FeS (P63/mmc): calculated and measured properties

Lattice constant a: lab: 3.43 Å (diffraction) | calculated: PBE 3.332 Å
Lattice constant c: lab: 5.68 Å (diffraction) | calculated: PBE 5.095 Å
Volume: lab: 14.47 Å³/atom (diffraction) | calculated: CHGNet 0.3.0 (machine-learned potential) 12.08 Å³/atom; PBEsol 11.84 Å³/atom; PBE 12.25 Å³/atom; PBE+D2 11.92 Å³/atom